Computed values

Within r²SCAN, neutral Mg_{Mn} (site 1 of 2) in Mn2MgP2O8F2 (No. 1) (30-atom simulation cell) (remark: doubtful) is found to have a calculated largest energy gap near the Fermi level of 0.594 eV. Within r²SCAN, Hg substituting for Al in Sr3Al2Ge4 (C2/m) (1 in 6) is found to have a lattice constant a of 12.64 Å, a b lattice parameter of 4.212 Å, a c of 8.961 Å, a ⟨d⟩ from the doped site to its 4 NNs of 2.774 Å and a per-atom volume change ΔV/V0 of 1.105 %. Experiment gives Rh2SrB2 (Fddd) a volume of 15.02 Å³/atom (diffraction). Rh2SrB2 (No. 70) was studied in r2SCAN+D3(BJ)-ATM, where its mean atomic volume equals 15.0 Å³ per atom. Within N12, P substituting for Se in Zn7S4Se3 (R3) (1 in 6) is found to have an energy of substitution of 2.17 eV. Within BEEF-vdW, Si_{Sb} in Ni9Mn2Sb (No. 123) (1 out of 4) (remark: doubtful: it includes the strain energy of another functional's geometry) is found to have an energy of substitution of -0.99 eV. Rb_{Cs} in AgCsCl3 (No. 139) (1 out of 6) was studied in HSE06, where its energy of substitution equals 0.21 eV. Bi substituting for V in SrVO3 (P21/m) (1 in 6) was studied in HSEsol, where its calculated energy of the lowest unoccupied state relative to the highest occupied state equals 1.832 eV, its net μ_spin per cell equals 4 μ_B and its largest single-site spin moment (m_max) equals 0.782 μ_B. a CdCu2SiS2Se2(110) slab (No. 42) (5.5 Å slab) was studied in BEEF-vdW, where its IP equals 6.03 eV. GaMn2Mo (No. 123) was studied in GGA-PBEsol, where its lowest Γ-point phonon frequency excluding acoustic modes (imaginary reported as negative) equals 120.7 cm⁻¹. Within r²SCAN, a ZnNiY2(110) slab (No. 225) (9.7 Å slab) is found to have a mean nearest-neighbour distance of 2.740 Å, a slab thickness between the outermost nuclei of 7.590 Å and a minimum distance between any two atoms of 2.645 Å. Neutral V_{Ca} in Ga4InZn3Ca2 (No. 115) (30-atom simulation cell) was studied in LDA, where its density of electronic states g(E) within roughly 0.4 eV on either side of the Fermi level equals 0.340 states/eV per atom. Within r²SCAN, a Pd2Ca3As4(110) slab (No. 12) (8.1 Å slab) is found to have a density of electronic states g(E) within roughly 0.2 eV on either side of the Fermi level of 0.360 states/eV per atom. Within optPBE-vdW, Cu2USr2S5 (No. 12) is found to have a largest single-site spin moment (m_max) of 1.987 μ_B. Within GGA-PBEsol, neutral V_{Cr} in IrCr2 (No. 227) (24-atom simulation cell) is found to have a density of electronic states g(E) within roughly 0.4 eV on either side of the Fermi level of 0.859 states/eV per atom. Within LDA, In substituting for Pb (site 2 of 2) in LiTlPb2O6 (R3) (1 in 8) is found to have a net μ_spin per cell of 1 μ_B and a largest single-site spin moment (m_max) of 0.112 μ_B. Mo4Sc3 (No. 139) was studied in GGA-PBEsol, where its K0 equals 115 GPa. Zn3Au2Cu16Pt3 (No. 5) (widely separated impurity pair) was studied in r²SCAN, where its density of electronic states g(E) within roughly 0.4 eV on either side of the Fermi level equals 0.323 states/eV per atom and its binding energy Eb of the defect pair (negative for attraction) equals -0.045 eV. CrAgSrTe3 (No. 11) was studied in GGA-PBEsol, where its ΔHf equals -0.60 eV per atom. MgNi2AuN (P4/mmm) was studied in r²SCAN, where its lattice constant a equals 3.810 Å and its c equals 4.137 Å. Ga4Mn4PdCo7 (No. 38) (pair in the middle configuration) was studied in r²SCAN (remark: doubtful: it includes the strain energy of another functional's geometry), where its binding energy Eb of the defect pair (negative for attraction) equals -0.061 eV. Y3GeC (No. 221) was studied in mBEEF, where its mean atomic volume equals 22.2 Å³ per atom. Na_{Si} (site 6 of 7) in 21R-carborundum (No. 160) (3.57% Na doping) was studied in r²SCAN, where its lattice constant a equals 3.085 Å, its c equals 53.17 Å, its ⟨d⟩ from the doped site to its 4 NNs equals 2.344 Å and its per-atom volume change ΔV/V0 equals 1.123 %. Nb substituting for Hf (site 2 of 3) in Hf3Ti3C2N4 (P3m1) (1 in 12) was studied in HSE06, where its energy of substitution equals 1.14 eV. Within r²SCAN, NbTaScYO8 (No. 3) is found to have a Ta–neighbour distance averaged over the 6 closest atoms of 2.008 Å and a Nb–neighbour distance averaged over the 6 closest atoms of 2.018 Å. Within r²SCAN, Cu3Pd7 (No. 12) is found to have a density of electronic states g(E) within roughly 0.4 eV on either side of the Fermi level of 0.962 states/eV per atom. NiCa4O6 (No. 167) was studied in HSE06, where its calculated energy of the lowest unoccupied state relative to the highest occupied state equals 3.043 eV. Ta_{Zr} in Al3FeZr2 (No. 166) (1 out of 8) was studied in PBEsol+DMFT, where its highest long-lived on-site d-electron moment in the paramagnetic (PM) phase equals 1.383 μ_B and its maximum instantaneous local moment of a d shell equals 2.139 μ_B. Within GGA-PBEsol, VNbCa3O8 (No. 8) is found to have a hole eff. mass (directional harmonic avg.) of 2.414 m₀. Within WC, Ge_{Al} in Al2CuLiSe4 (No. 121) (1 out of 8) (remark: doubtful) is found to have a net μ_spin per cell of 0.041 μ_B and a largest single-site spin moment (m_max) of 0.004 μ_B. Within PBEsol+DMFT, Mn substituting for Rh in Fe7Rh (Im-3m) (1 in 4) is found to have a highest long-lived on-site d-electron moment in the paramagnetic (PM) phase of 2.099 μ_B and a maximum instantaneous local moment of a d shell of 2.623 μ_B. Within HISS, Co7Rh5 (No. 156) is found to have a largest single-site spin moment (m_max) of 2.290 μ_B. Within OFR2, a neutral Co vacancy in NbFeCo4 (F-43m) (24-atom cell) is found to have a density of electronic states g(E) within roughly 0.4 eV on either side of the Fermi level of 1.163 states/eV per atom, a spin polarization around the Fermi energy of -58.86 %, a net μ_spin per cell of 27.45 μ_B and a largest single-site spin moment (m_max) of 2.699 μ_B.